Simulation summary

| compound | space group | case | functional | remark | result | experiment |
|---|---|---|---|---|---|---|
| Fr2PtH2 | I4/mmm | Pd substituting for Pt, 1 in 5 | HISS | - | theoretical largest E_g near the Fermi energy 1.885 eV; theoretical highest occupied to lowest unoccupied eigenvalue gap 1.885 eV | - |
| petedunnite (CaZnSi2O6) | - | point defect Sb_Si, sublattice concentration 1/8 | r2SCAN | doubtful | theoretical largest E_g near the Fermi energy 1.996 eV | - |
| LuAl3C3 | P63/mmc, no. 194 | - | HSE06 | - | theoretical largest E_g near the Fermi energy 0.693 eV; theoretical highest occupied to lowest unoccupied eigenvalue gap 0.693 eV | - |
| Li2CaMgCl6 | R3, no. 146 | point defect Zn_Mg, sublattice concentration 1/4 | DSH | - | theoretical largest E_g near the Fermi energy 8.414 eV; theoretical highest occupied to lowest unoccupied eigenvalue gap 8.414 eV | - |
| NaGeP | P63mc, no. 186 | neutral point defect Ge_P, supercell size: 24 atoms | HSE06 | - | theoretical largest E_g near the Fermi energy 0.763 eV; theoretical highest occupied to lowest unoccupied eigenvalue gap 0.000 eV | - |
| MgCd5Te6 | R3, no. 146 | neutral point defect v_Cd (site 3 of 3), supercell size: 24 atoms | r2SCAN+D3(BJ) | doubtful: the moment doesn't fit the electron count, so bands are partly filled on this k-mesh | theoretical largest E_g near the Fermi energy 1.400 eV; theoretical highest occupied to lowest unoccupied eigenvalue gap 0.000 eV | - |
| Cd3SSe2 | P31m, no. 157 | - | PBEsol | - | theoretical largest E_g near the Fermi energy 0.642 eV; theoretical highest occupied to lowest unoccupied eigenvalue gap 0.642 eV | - |
| PdSnS4 | C2/m, no. 12 | neutral point defect S_Sn, supercell size: 36 atoms | r2SCAN+rVV10 | - | theoretical largest E_g near the Fermi energy 0.682 eV; theoretical highest occupied to lowest unoccupied eigenvalue gap 0.682 eV | - |
| K2B2Se7 | P-1, no. 2 | neutral point defect v_Se (site 3 of 4), supercell size: 44 atoms | HISS | - | theoretical largest E_g near the Fermi energy 3.165 eV; theoretical highest occupied to lowest unoccupied eigenvalue gap 3.165 eV | - |
| Pb5SnS3Se3 | P3m1, no. 156 | point defect Sb_S (site 1 of 3), sublattice concentration 1/9 | M06-SX | - | theoretical largest E_g near the Fermi energy 0.324 eV; largest atomic spin magnetic moment 0.130 μB | - |
| SrPb2Ti3O9 | Pm, no. 6 | neutral point defect v_O (site 6 of 9), supercell size: 30 atoms | r2SCAN+rVV10 | - | theoretical largest E_g near the Fermi energy 1.726 eV; theoretical highest occupied to lowest unoccupied eigenvalue gap 0.382 eV | - |
| Ga2AlN3 | Pm, no. 6 | neutral point defect v_N (site 4 of 6), supercell size: 48 atoms | PBEsol | doubtful: the moment doesn't fit the electron count, so bands are partly filled on this k-mesh | theoretical largest E_g near the Fermi energy 2.266 eV; theoretical highest occupied to lowest unoccupied eigenvalue gap 0.000 eV | Ga2AlN3 (alloy, P63mc): band gap 4.09 eV (film, photoluminescence peak) |
| baddeleyite-type titanium dioxide | P21/c, no. 14 | point defect Y_Ti, sublattice concentration 1/8 | PBEsol | - | theoretical largest E_g near the Fermi energy 2.464 eV; theoretical highest occupied to lowest unoccupied eigenvalue gap 0.000 eV | undoped TiO2 (anatase, I41/amd): band gap 3.2 eV |
| strontium iodide | Pbca, no. 61 | - | HSE06 | - | theoretical largest E_g near the Fermi energy 4.878 eV; theoretical highest occupied to lowest unoccupied eigenvalue gap 4.878 eV | - |
| La3NTe3 | C2/m, no. 12 | point defect P_N, sublattice concentration 1/4 | LDA | - | theoretical largest E_g near the Fermi energy 0.756 eV; theoretical highest occupied to lowest unoccupied eigenvalue gap 0.756 eV | - |
| natisite-type Na2TiGeO5 | - | point defect Sb_Ge, sublattice concentration 1/4 | HISS | - | theoretical largest E_g near the Fermi energy 3.636 eV; theoretical highest occupied to lowest unoccupied eigenvalue gap 1.626 eV; net spin magnetic moment per cell 1 μB; largest atomic spin magnetic moment 0.139 μB | - |
| Zn2In3AlO8 | R-3m | neutral O vacancy (next to 3 In and 1 Zn), 28-atom cell | r2SCAN | - | theoretical largest E_g near the Fermi energy 1.185 eV; theoretical highest occupied to lowest unoccupied eigenvalue gap 1.185 eV | - |
| InGa6P7 | Imm2 | neutral P vacancy (site 1 of 4), 28-atom cell | HSE06 | - | theoretical largest E_g near the Fermi energy 0.686 eV; theoretical highest occupied to lowest unoccupied eigenvalue gap 0.000 eV | - |
| SiTeI | C2/m, no. 12 | point defect Se_Te, doped with 5.56% selenium | DD-r2SCANH | - | theoretical largest E_g near the Fermi energy 2.237 eV; theoretical highest occupied to lowest unoccupied eigenvalue gap 2.237 eV | - |
| rhombohedral potassium niobate | R3m, no. 160 | point defect Ga_Nb, sublattice concentration 1/9 | B3PW91 | doubtful: the moment doesn't fit the electron count, so bands are partly filled on this k-mesh | theoretical largest E_g near the Fermi energy 3.181 eV; theoretical highest occupied to lowest unoccupied eigenvalue gap 0.000 eV; net spin magnetic moment per cell 1 μB; largest atomic spin magnetic moment 0.081 μB | - |
| SnGeTe2 | Fdd2 | neutral Sn-on-Ge antisite, 32-atom cell | HISS | - | theoretical largest E_g near the Fermi energy 0.634 eV; theoretical highest occupied to lowest unoccupied eigenvalue gap 0.634 eV | - |
| 4H-tin disulfide | P63mc, no. 186 | point defect Se_Sn, doped with 12.5% selenium | DD-RSH-CAM | - | theoretical largest E_g near the Fermi energy 2.099 eV; theoretical highest occupied to lowest unoccupied eigenvalue gap 2.099 eV | undoped SnS2 (4-layer polytype, P63mc): band gap 2.22 eV (optical absorption) |
| hafnium trisulfide | P21/m, no. 11 | point defect Cu_S (site 1 of 3), sublattice concentration 1/24 | rVV10 | - | theoretical largest E_g near the Fermi energy 0.606 eV; theoretical highest occupied to lowest unoccupied eigenvalue gap 0.000 eV | undoped HfS3 (ZrSe3 type, P21/m): optical gap 2.8 eV (optical absorption) |
| RbLiCrO4 | P63 | S substituting for O (5-fold site), 1 in 24 | HSE06 | - | theoretical largest E_g near the Fermi energy 3.359 eV; theoretical highest occupied to lowest unoccupied eigenvalue gap 3.359 eV | - |
| Al3NP2 | Imm2, no. 44 | point defect Zn_Al (next to 2 N), sublattice concentration 1/27 | LDA | - | theoretical largest E_g near the Fermi energy 0.301 eV; theoretical highest occupied to lowest unoccupied eigenvalue gap 0.000 eV | - |
| LiLuS2 | R-3m, no. 166 | neutral point defect v_Li, supercell size: 28 atoms | r2SCAN+D3(BJ) | - | theoretical largest E_g near the Fermi energy 2.360 eV; theoretical highest occupied to lowest unoccupied eigenvalue gap 0.000 eV | - |
| MgScInS4 | Imma | - | HSE06 | - | theoretical largest E_g near the Fermi energy 1.705 eV; theoretical highest occupied to lowest unoccupied eigenvalue gap 1.705 eV | - |
| RbLiO | Pnma, no. 62 | point defect Se_O, sublattice concentration 1/8 | HISS | - | theoretical largest E_g near the Fermi energy 3.991 eV; theoretical highest occupied to lowest unoccupied eigenvalue gap 3.991 eV | - |
| InAl2Sb3 | Pm | neutral In-on-Sb antisite (site 3 of 6), 48-atom cell | HSE06 | - | theoretical largest E_g near the Fermi energy 1.046 eV | - |
| Sn6SiO8 | F-43m | Re substituting for Sn, 16.7% Re | HSE06 | - | theoretical largest E_g near the Fermi energy 0.613 eV; theoretical highest occupied to lowest unoccupied eigenvalue gap 0.000 eV | - |
| Pb5CdSe3Te3 | P1, no. 1 | - | PBEsol | - | theoretical largest E_g near the Fermi energy 0.559 eV; theoretical highest occupied to lowest unoccupied eigenvalue gap 0.559 eV | - |
| strontium hafnate | Cmcm, no. 63 | point defect Ru_Sr (4-fold site), sublattice concentration 1/8 | PBEsol | - | theoretical largest E_g near the Fermi energy 0.875 eV; theoretical highest occupied to lowest unoccupied eigenvalue gap 0.393 eV | undoped SrHfO3 (cubic perovskite, Pm-3m): band gap 6.1 eV |